Computed values

La3RhIn5 in #189; r2SCAN; volume: 26.8 Å^3/atom
Cs2PaI5F in I4mm; r2SCAN+rVV10; volume: 44.9 Å^3/atom
Ti2Ni2RhIrAl2 in P-4m2; r2SCAN; volume: 13.5 Å^3/atom
Ni2B in #62; r2SCAN; volume: 8.7 Å^3/atom; vs expt.: Ni2B (I4/mcm): volume = 8.82 Å³/atom (diffraction)
K2TcBr4Cl2 in #12; r2SCAN+rVV10; volume: 28.6 Å^3/atom
CuAuTe2 in #12; r2SCAN+rVV10; volume: 23.9 Å^3/atom
CaHf2ZrN4 in #74; r2SCAN; volume: 12.2 Å^3/atom
SrMgPd2Si2 in #164; r2SCAN; volume: 19.4 Å^3/atom
Ba2ZnBi2 in Ibam; r2SCAN+rVV10; volume: 37.2 Å^3/atom; vs expt.: volume = 36.96 Å³/atom (200 K, diffraction)
Li4Tb3BiSe8 in #166; r2SCAN; volume: 23.6 Å^3/atom
CaLaAlO4 in #107; r2SCAN; volume: 12.1 Å^3/atom
NaEuIrH6 in #216; r2SCAN; volume: 11.1 Å^3/atom